Computed values

[PBE+D3(BJ)] Ga2TeSe in P-3m1, sheet, 2 layers: cleavage energy = 0.3 J/m2
[PBEsol] ordered InP0.5Sb0.5 in No. 160, (11-20) facet, d_slab = 6.6 Å: mean distance to the nearest neighbour = 2.609 Å, distance between the film's outermost nuclei = 5.206 Å, shortest distance between two atoms = 2.515 Å
[PBE] ordered SnS1.5Te0.5 in No. 44, (110) facet, d_slab = 5.4 Å: surface energy = 0.2 J/m2
[PBE] fluorite-type nickel disilicide, (111) facet, d_slab = 18.7 Å (remark: doubtful: it includes the strain energy of another functional's geometry): surface energy = 1.0 J/m2
[PBE0@PBE] Zn2SSe in P63mc, (10-10) surface, 13.4 Å film: computed smallest direct gap = 3.399 eV
[LDA] HfTi3N4 in C2/m, O substituting for N (next to 2 Hf and 4 Ti), 6.25% O: density of states within about 0.4 eV of the Fermi level = 0.396 states/eV per atom
[r²SCAN] PtNiSiGe in P21, (001) surface, 14.1 Å film: density of states within about 0.2 eV of the Fermi level = 0.338 states/eV per atom
[PBE] L10 FeNi in P4/mmm: net magnetic moment = 1.6 μB/atom; vs measured: FeNi (alloy, Fm-3m): saturation moment per atom = 1.64 μB (magnetic induction)
[PBE] lanthanum lutetium oxide (LaLuO3) in No. 156, (11-20) facet, d_slab = 7.5 Å: ionization energy = 4.2 eV
[PBE+D3(BJ)] H3MnSn in No. 63, atomically thin sheet, layer count 2 (remark: doubtful): cleavage energy = 0.6 J/m2
[PBE+D3(BJ)] AsAuP2Se7 in No. 5, atomically thin sheet, 1-layer slab (remark: doubtful): electron affinity = 4.2 eV
[PBE] As2LuNi4 in No. 136 (remark: doubtful: it includes the strain energy of another functional's geometry): formation energy = -0.6 eV/atom
[SCAN] alpha-caesium chloride (remark: doubtful: it includes the strain energy of another functional's geometry): formation energy = -2.3 eV/atom; vs measured: formation enthalpy = -443.1 kJ/mol (298.15 K, evaluated thermochemical data)
[PBE] CHfNZr in No. 156, (11-20) facet, d_slab = 4.8 Å: density of states within about 0.2 eV of the Fermi level = 0.593 states/eV per atom
[PBEsol] Au2In3Sn in No. 166: lattice constant a = 4.643 Å, lattice constant c = 45.58 Å, density = 10.03 g/cm³, mean distance to the nearest neighbour = 2.832 Å, shortest distance between two atoms = 2.823 Å
[SCAN] CGeSi2 in No. 115, (100) facet, d_slab = 12.2 Å (remark: doubtful: it includes the strain energy of another functional's geometry): surface energy = 0.7 J/m2
[PBE] GaIr4Mg2Sb in No. 166, neutral magnesium-on-antimony antisite, 32-site supercell: density of states within about 0.4 eV of the Fermi level = 0.199 states/eV per atom
[PBE] WSe2, neutral W vacancy in a sheet, 36-atom cell, Se-rich: formation energy = 3.6 eV
[r²SCAN+SOC] cubic rhenium(VI) oxide in No. 221 (remark: doubtful: the k-mesh, or the interpolation on it, may be too coarse): density of states within about 0.4 eV of the Fermi level = 0.240 states/eV per atom
[rSCAN] Bi3GaO6 in No. 146: mean electron effective mass = 1.30 m_e
[r²SCAN+D3(BJ)] HfPtS4 in No. 12, neutral vacant platinum site, 36-site supercell: computed widest gap near the Fermi level = 0.981 eV, computed gap between filled and empty levels = 0.000 eV
[GW (G₀W₀@PBE)] rock-salt sodium fluoride: computed band gap = 10.4 eV; vs measured: band gap = 11.5 eV
[PBEsol] Al2Cl3Ga2P3, (100)-oriented slab, ~10 Å thick, indexed on the ordered crystal's axes: lattice constant a = 6.143 Å, lattice constant b = 6.320 Å, mean distance to the nearest neighbour = 2.345 Å, height between the outermost atoms = 8.926 Å
[r²SCAN+rVV10] S4SnZr in No. 164, neutral sulfur-on-tin antisite, 24-atom supercell, referenced to the pure elements (remark: doubtful: it includes the strain energy of another functional's geometry): formation energy = 3.4 eV
[HSE03] GaInSSe in No. 160, atomically thin sheet, layer count 2: ionization energy = 6.2 eV
[HSE06] wurtzite magnesia, (10-10) facet, d_slab = 11.4 Å: electron affinity = 2.2 eV; vs measured: MgO (Fm-3m): electron affinity = 1 eV
[PBE] BiPdSb in No. 2, (001) facet, d_slab = 19.0 Å: mean distance to the nearest neighbour = 2.790 Å, distance between the film's outermost nuclei = 17.01 Å, shortest distance between two atoms = 2.719 Å
[PW91] Mn3Sn in No. 194, (0001) facet, d_slab = 8.5 Å: work function = 4.2 eV
[PBEsol] Al2Ga2InSb5 in No. 160: lattice constant a = 4.396 Å, lattice constant c = 53.89 Å, density = 5.064 g/cm³, mean distance to the nearest neighbour = 2.672 Å, shortest distance between two atoms = 2.639 Å
[r²SCAN] Ca3GeO in Imma, neutral O vacancy, 30-atom cell, from the pure elements: formation energy = 7.3 eV
[r²SCAN] B4NbTi in No. 164, neutral niobium-on-titanium antisite, 54-atom supercell, referenced to the pure elements: formation energy = 1.2 eV
[revPBE] CdHgSTe in No. 160: computed band gap = 0.0 eV